Computed values

Ba2Sr3Pt in Immm by r²SCAN => calculated density 3.994 g/cm3, average nearest-neighbor distance 3.485 Å, a 4.481 Å, lattice parameter b 6.001 Å, unit-cell parameter c 22.65 Å, average distance between Pt and its 6 nearest neighbours 3.011 Å
hexagonal BaSrZr2As4 in P-6m2, #187, 1 + 1 superlattice by r²SCAN => calculated density 5.670 g/cm3, average nearest-neighbor distance 2.876 Å, a 4.061 Å, unit-cell parameter c 14.50 Å, average distance between Ba and its 6 nearest neighbours 3.235 Å, average distance between Sr and its 6 nearest neighbours 3.108 Å
Nb2W2C3 in C2/m by r²SCAN => calculated density 11.78 g/cm3, average nearest-neighbor distance 2.132 Å, a 10.33 Å, lattice parameter b 3.094 Å, unit-cell parameter c 5.292 Å, conventional-cell β 100.7 °
orthorhombic Co2Cu3Pd3 in Pmmn, #59, 2 + 2 superlattice by r²SCAN => calculated density 10.10 g/cm3, average nearest-neighbor distance 2.521 Å, a 3.827 Å, lattice parameter b 7.660 Å, unit-cell parameter c 7.042 Å, average distance between Cu and its 12 nearest neighbours 2.597 Å
triclinic Sr2Ag2Bi2Se3S3 in P-1, #2, 2 + 2 superlattice by HSE06 => calculated density 6.041 g/cm3, average nearest-neighbor distance 2.754 Å, a 8.308 Å, lattice parameter b 8.514 Å, unit-cell parameter c 9.115 Å, average distance between Se and its 5 nearest neighbours 2.971 Å
ZrSnO4 in P-421m, 2 + 2 superlattice by HSE06 => calculated density 6.092 g/cm3, average nearest-neighbor distance 2.070 Å, a 4.808 Å, unit-cell parameter c 6.460 Å, average distance between Sn and its 6 nearest neighbours 2.070 Å, average distance between Zr and its 6 nearest neighbours 2.099 Å
trigonal TiCo2AsP in P3m1, #156, 1 + 1 superlattice by r²SCAN => calculated density 6.604 g/cm3, average nearest-neighbor distance 2.261 Å, a 3.681 Å, unit-cell parameter c 5.820 Å, average distance between P and its 4 nearest neighbours 2.181 Å, average distance between As and its 4 nearest neighbours 2.258 Å
TaRhCu in I4mm by r²SCAN => calculated density 13.15 g/cm3, average nearest-neighbor distance 2.669 Å, a 3.275 Å, unit-cell parameter c 8.180 Å, average distance between Cu and its 10 nearest neighbours 2.702 Å
monoclinic Pd2AlSn in P2_1/c, #14, 2 + 2 superlattice by r²SCAN => calculated density 8.579 g/cm3, average nearest-neighbor distance 2.563 Å, a 7.044 Å, lattice parameter b 6.567 Å, unit-cell parameter c 6.001 Å, conventional-cell β 90.18 °
delafossite AgAlO2 in R-3m by HSE06 => calculated density 6.279 g/cm3, average nearest-neighbor distance 1.966 Å, a 2.888 Å, unit-cell parameter c 18.33 Å, average distance between Al and its 6 nearest neighbours 1.920 Å [measured: a = 2.89, c = 18.27 Å (3-layer polytype, powder)]
tetragonal Nb2WAl in P4/mmm, #123 by r²SCAN => calculated density 9.754 g/cm3, average nearest-neighbor distance 2.798 Å, a 3.336 Å, unit-cell parameter c 6.068 Å, average distance between Nb and its 14 nearest neighbours 2.989 Å
tetragonal Th2CuAgP2O2 in P-4m2, #115 by r²SCAN => calculated density 9.115 g/cm3, average nearest-neighbor distance 2.466 Å, a 3.935 Å, unit-cell parameter c 8.583 Å, average distance between P and its 4 nearest neighbours 2.535 Å
tetragonal copper(I) tetrabromoaluminate in I-4, #82 by HSE06 => calculated density 3.547 g/cm3, average nearest-neighbor distance 2.345 Å, a 6.039 Å, unit-cell parameter c 10.53 Å, average distance between Al and its 4 nearest neighbours 2.317 Å
orthorhombic Hf2Ti2In in Pmmn, #59, 2 + 2 superlattice by r²SCAN => calculated density 9.380 g/cm3, average nearest-neighbor distance 2.935 Å, a 4.045 Å, lattice parameter b 15.41 Å, unit-cell parameter c 6.448 Å, average distance between Ti and its 12 nearest neighbours 3.025 Å
V2SnSb in Pmma, 2 + 2 superlattice by r²SCAN => calculated density 7.281 g/cm3, average nearest-neighbor distance 2.715 Å, a 9.447 Å, lattice parameter b 4.554 Å, unit-cell parameter c 10.89 Å, average distance between Sn and its 6 nearest neighbours 2.759 Å
monoclinic HfZrInN in P2/m, #10, 1 + 1 superlattice by r²SCAN => calculated density 9.687 g/cm3, average nearest-neighbor distance 2.459 Å, a 5.627 Å, lattice parameter b 3.250 Å, unit-cell parameter c 7.702 Å, conventional-cell β 104.1 °
V4PdIn in Cmmm by r²SCAN => calculated density 7.969 g/cm3, average nearest-neighbor distance 2.559 Å, a 3.170 Å, lattice parameter b 13.17 Å, unit-cell parameter c 4.243 Å, average distance between V and its 14 nearest neighbours 2.830 Å
rhombohedral MgZnC2N4 in R-3m, #166, 2 + 2 superlattice by HSE06 => calculated density 3.248 g/cm3, average nearest-neighbor distance 1.466 Å, a 3.270 Å, unit-cell parameter c 56.23 Å, average distance between Mg and its 6 nearest neighbours 2.199 Å, average distance between Zn and its 6 nearest neighbours 2.192 Å
CrWB8 in P2/m, 1 + 1 superlattice by r²SCAN => calculated density 6.681 g/cm3, average nearest-neighbor distance 1.842 Å, a 4.877 Å, lattice parameter b 2.921 Å, unit-cell parameter c 5.624 Å, conventional-cell β 90.00 °
Hf2V4AsP in Amm2, 1 + 1 superlattice by r²SCAN => calculated density 9.032 g/cm3, average nearest-neighbor distance 2.480 Å, a 7.545 Å, lattice parameter b 3.379 Å, unit-cell parameter c 9.614 Å, average distance between P and its 9 nearest neighbours 2.499 Å
Sr2CdNBi in P4/mmm by r²SCAN => calculated density 6.622 g/cm3, average nearest-neighbor distance 2.667 Å, a 5.323 Å, unit-cell parameter c 4.519 Å, average distance between Cd and its 2 nearest neighbours 2.260 Å
B82-Zr2Al in P63/mmc by r²SCAN => calculated density 5.641 g/cm3, average nearest-neighbor distance 2.874 Å, a 4.898 Å, unit-cell parameter c 5.936 Å, average distance between Zr and its 11 nearest neighbours 3.103 Å [measured: a = 4.904, c = 5.94 Å (hexagonal); Zr2Al (phase not stated): density 5.654 g/cm³ (X-ray density)]
monoclinic TiGeO4 in P2_1, #4, 2 + 2 superlattice by r²SCAN => calculated density 2.888 g/cm3, average nearest-neighbor distance 1.764 Å, lattice parameter b 5.123 Å, conventional-cell β 90.48 °, average distance between Ge and its 4 nearest neighbours 1.746 Å, average distance between Ti and its 4 nearest neighbours 1.811 Å
trigonal ZrTaC2 in P-3m1, #164, 3 + 3 superlattice by r²SCAN => calculated density 10.23 g/cm3, average nearest-neighbor distance 2.274 Å, a 3.238 Å, unit-cell parameter c 15.88 Å, average distance between Ta and its 6 nearest neighbours 2.253 Å, average distance between Zr and its 6 nearest neighbours 2.330 Å
trigonal LaScAg2Cd2P4 in P3m1, #156, 2 + 2 superlattice by HSE06 => calculated density 5.941 g/cm3, average nearest-neighbor distance 2.655 Å, a 4.201 Å, unit-cell parameter c 27.36 Å, average distance between La and its 6 nearest neighbours 2.971 Å, average distance between Sc and its 6 nearest neighbours 2.797 Å
tetragonal LaYC4 in P4/nmm, #129, 2 + 2 superlattice by PBEsol => calculated density 5.074 g/cm3, average nearest-neighbor distance 1.704 Å, a 3.773 Å, unit-cell parameter c 12.68 Å, average distance between Y and its 10 nearest neighbours 2.684 Å, average distance between La and its 10 nearest neighbours 2.721 Å
hexagonal AuIn2 in P6_3/mmc, #194 by r²SCAN => calculated density 10.10 g/cm3, average nearest-neighbor distance 2.837 Å, a 3.569 Å, unit-cell parameter c 12.72 Å, average distance between Au and its 6 nearest neighbours 2.837 Å [measured: AuIn2 (Fm-3m): density 10.3 g/cm³]
orthorhombic CuNiAlB2 in Cmmm, #65, 2 + 2 superlattice by r²SCAN => calculated density 5.743 g/cm3, average nearest-neighbor distance 2.004 Å, a 2.995 Å, lattice parameter b 10.63 Å, unit-cell parameter c 12.41 Å, average distance between Ni and its 6 nearest neighbours 2.202 Å
monoclinic Cs2NiRhS4 in P2/m, #10, 1 + 1 superlattice by r²SCAN => calculated density 5.171 g/cm3, average nearest-neighbor distance 2.633 Å, a 6.444 Å, lattice parameter b 3.698 Å, unit-cell parameter c 7.837 Å, conventional-cell β 107.2 °
cubic MnRhCoAl in F-43m, #216 by PBEsol => calculated density 8.253 g/cm3, average nearest-neighbor distance 2.516 Å, a 5.811 Å, average distance between Al and its 8 nearest neighbours 2.516 Å
Cu2InAlS2TeSe in P1, 1 + 1 superlattice by r²SCAN => calculated density 4.957 g/cm3, average nearest-neighbor distance 2.366 Å, a 5.645 Å, lattice parameter b 5.672 Å, unit-cell parameter c 6.881 Å, average distance between Se and its 4 nearest neighbours 2.496 Å
orthorhombic VCrW6 in Pmmn, #59, 2 + 2 superlattice by r²SCAN => calculated density 16.59 g/cm3, average nearest-neighbor distance 2.678 Å, a 3.117 Å, lattice parameter b 4.411 Å, unit-cell parameter c 17.56 Å, average distance between V and its 8 nearest neighbours 2.699 Å